Formula & Symmetry & System & measured & Theory & Remark & top zone-centre optical mode [cm⁻¹] \\
\hline
Pb3InO & Pm-3m & - & - & GGA-PBEsol & without LO-TO splitting & 98 \\
AgC2N3 & Pnma & +1% biaxial strain in the (001) plane & - & r2SCAN meta-GGA & without LO-TO splitting & 2352 \\
trigonal AuCu₄In & P3m1 & - & - & PET-OMAD-S (machine-learned potential) & without LO-TO splitting & 238 \\
trigonal TlMgRhI₆ & P312 & - & - & r2SCAN meta-GGA & without LO-TO splitting & 213 \\
trigonal In₃Ga₃As₄Sb₂ & P3m1 & - & - & r2SCAN meta-GGA & without LO-TO splitting & 257 \\
tetragonal ordered InAs₀.₅P₀.₂₅Sb₀.₂₅ & I-4 & (001) in-plane biaxial strain of +2% & - & SG4 & without LO-TO splitting & 288 \\
tetragonal Ti₂TaIn & P4/mmm & - & - & PET-OMat-S (machine-learned potential) & without LO-TO splitting & 237 \\
tetragonal YAu₂Ge₂ & I4/mmm & at 3 GPa & - & GGA-PBEsol & without LO-TO splitting & 304 \\
AgGaCl3Br & P1 & -1% uniaxial strain along [100] & - & HISS & without LO-TO splitting & 374 \\
monoclinic PbNbP₂O₈ & C2/m & - & - & GGA-PBEsol & without LO-TO splitting & 1147 \\
monoclinic HfWMo₂Te₈ & C2 & - & - & rVV10 & without LO-TO splitting & 237 \\
orthorhombic SnGe₂C₂ & Imm2 & - & - & r2SCAN meta-GGA & without LO-TO splitting & 737 \\
RaPbTeO6 & P312 & - & - & PET-MAD-S 1.6 (machine-learned potential) & without LO-TO splitting & 637 \\
cubic LuNi₄Al & F-43m & - & - & HSE06 hybrid DFT & without LO-TO splitting & 351 \\
cubic LaPt₄Pd & F-43m & - & - & PET-MAD-S 1.6 (machine-learned potential) & without LO-TO splitting & 232 \\
trigonal ordered Si₀.₅Ge₀.₅ & P3m1 & at 3 GPa & Si0.5Ge0.5 (diamond-type random alloy, Fd-3m): highest zone-centre phonon = 490 cm⁻¹ (film, 300 K, Raman scattering) & GFN1-xTB (tight binding) & without LO-TO splitting & 356 \\
rhombohedral Li₂HfCl₆ & R-3 & - & - & PET-OMat-S+D3(BJ) (machine-learned potential) & without LO-TO splitting & 330 \\
monoclinic Ge₂BiSbS₅ & Cm & - & - & GGA-PBEsol & without LO-TO splitting & 259 \\
awaruite (Ni₃Fe) & - & +2.4% biaxial (001) strain at constant perpendicular cell length & - & r2SCAN meta-GGA & without LO-TO splitting & 267 \\
cubic CdSc₃N & Pm-3m & - & - & MACE-MPA-0 (machine-learned potential) & without LO-TO splitting & 367 \\
tetragonal LaCuN & P4/nmm & - & - & optPBE-vdW & without LO-TO splitting & 422 \\
tetragonal MoMnFeAl & P4mm & +3.6% biaxial (100) strain at constant perpendicular cell length & - & MACE-MPA-0 (machine-learned potential) & without LO-TO splitting & 246 \\
tetragonal TiTaSi & P4/nmm & - & - & GGA-PBEsol & without LO-TO splitting & 390 \\
trigonal YScAlN₃ & P3m1 & ε_[0001] = -1%, uniaxial & - & GGA-PBEsol & without LO-TO splitting & 663 \\